With DFT (PBEsol), we obtain for MnCo3 (P4/mmm) a density of states within about 0.2 eV of the Fermi level of 1.224 states/eV per atom, a mean Fermi velocity of 1.997 10⁵ m/s, a spin polarisation near the Fermi level of -26.54 % and a largest spin moment on one atom of 2.927 μB. Experiment gives Co0.75Mn0.25 (alloy, Fm-3m) an ordered moment of 0.6 μB (for Co, average moment).

With HSE06@PBE, we obtain for Pt1 S3 Se3 Sn2 (Cm) (+2.4% (001) biaxial strain, out-of-plane dimension fixed) a calculated smallest direct gap of 1.733 eV.

Calculations on Ta1 W7 (C2/m) (-2.25% (001) biaxial strain, out-of-plane dimension fixed) with DFT (PBE) yield a density of states within about 0.2 eV of the Fermi level of 0.387 states/eV per atom, an energy relative to the unstrained cell of 36.97 meV/atom and a mean in-plane stress, positive in tension of -17.03 GPa.

With SCAN, we obtain for Co4 Ni1 Si10 (R-3m) (remark: doubtful: it includes the strain energy of another functional's geometry) a formation energy of -0.43 eV/atom.

With MACE-MPA-0 (machine-learned potential), we obtain for Ge2 Ni1 Pt1 (Pmc2_1) a volume of 15.3 Å³/atom.

With HSE06 hybrid DFT, we obtain for Ag1 Cu1 O1 (Cmme) (uniaxial ε_[001] = +3.6%, ε⊥ = 0) (remark: doubtful: the step to a band edge, which was taken from another method's bands, may not hold here) a calculated band gap of 1.47 eV.

With DFT (PBEsol), we obtain for B2 TiPt (Pm-3m) a volume of 15.5 Å³/atom. As measured, it has a volume of 16.26 Å³/atom (diffraction).

With DFT (PBEsol), we obtain for RbBe2BO3F2 (R32) a calculated band gap of 5.85 eV. Experimentally, it has an optical gap of 8.18 eV (UV absorption edge).

Calculations on ordered Cd0.5Hg0.5Se0.5Te0.5 (Pmm2) with DFT (PBEsol) yield a formation energy of -0.32 eV/atom.

Calculations on Ga1 In2 Sb3 (P3m1) with MACE-MPA-0 (machine-learned potential) yield a formation energy of -0.12 eV/atom.

Calculations on Bi1 Li6 P1 (P-6m2) ((0001) biaxial strain, ε = +0.75%) with DFT (PBE) yield a strain normal to the (0001) plane of -0.045 %.

Calculations on Al1 O4 Sc1 Zn1 (R3m) with DFT-LDA (remark: doubtful) yield a hole mass (harmonic mean over directions) of 1.691 m_e.

With DFT (PBE), we obtain for ordered Hg0.25Cd0.75S0.75Se0.25 (P3m1) a density of 5.435 g/cm³, a mean distance to the nearest neighbour of 2.592 Å, a lattice constant a of 4.253 Å, a lattice constant c of 13.90 Å and a mean distance from the Cd site to its 4 nearest neighbours of 2.593 Å.

Calculations on Ca1 Hf2 O7 Sr2 (I4mm) with MACE-MPA-0+D3(BJ) (machine-learned potential) yield a lowest optical phonon at the zone centre (negative if imaginary) of -112.6 cm⁻¹.

With DFT-LDA, we obtain for ordered Mg0.25Cd0.25Zn0.5O (Pmm2) (remark: doubtful) a static dielectric constant of 9.3.

Calculations on Zr3Si3P8 (P-6) (at 10 GPa) with r2SCAN meta-GGA yield a volume of 17.5 Å³/atom.

Calculations on CaCuP (P63/mmc) (-1.5% biaxial strain in the (0001) plane) with r2SCAN meta-GGA yield a volume of 18.0 Å³/atom.

Calculations on LaAu3SiAl (P2/m) with DFT (PBE) yield a density of states within about 0.2 eV of the Fermi level of 0.375 states/eV per atom.

With DFT (PBEsol), we obtain for YNbO4 (P21) (+2.25% uniaxial strain along [001], other dimensions held) an electron effective mass of 1.86 m_e.

With SevenNet-l3i5 (machine-learned potential), we obtain for AgInTe2 (P-4m2) (+1.2% shear strain between [001] and [110]) an energy relative to the unstrained cell of 0.225 meV/atom and a shear stress of 0.171 GPa.

Calculations on Cu1 Li1 O1 (I4/mmm) with DFT (PBE) yield a lattice constant a of 8.512 Å, a lattice constant c of 3.873 Å, a density of 4.094 g/cm³, a mean distance to the nearest neighbour of 1.899 Å, a shortest distance from Cu to its first shell of neighbours of 1.864 Å and a longest distance from Cu to its first shell of neighbours of 1.864 Å. Measurements on it find a = 8.514, c = 3.809 Å (diffraction).

Calculations on ordered PbHgS1.5Se0.5 (P3m1) (at p = 4.5 GPa) with DFT (PBEsol) yield a calculated band gap of 0.32 eV.

With DFT (PBEsol), we obtain for Cd1 Te1 ((110) biaxial strain, ε = +1%) (remark: without LO-TO splitting) a highest zone-center phonon of 140 cm-1. In experiments on unstrained Cd1 Te1 (F-43m), the highest zone-centre phonon is 141 cm⁻¹ (Raman scattering).

Calculations on In2O3 (Pbcn) with DFT (PBEsol) yield a lattice constant a of 7.977 Å, a lattice constant b of 5.528 Å, a lattice constant c of 5.615 Å, a density of 7.448 g/cm³ and a mean distance to the nearest neighbour of 2.146 Å. Experiment gives it a = 7.929, b = 5.482, c = 5.59 Å (powder, on the paper's own axes). Experiment gives In2O3 (cubic, Ia-3) a density of 7.18 g/cm³ (298 K).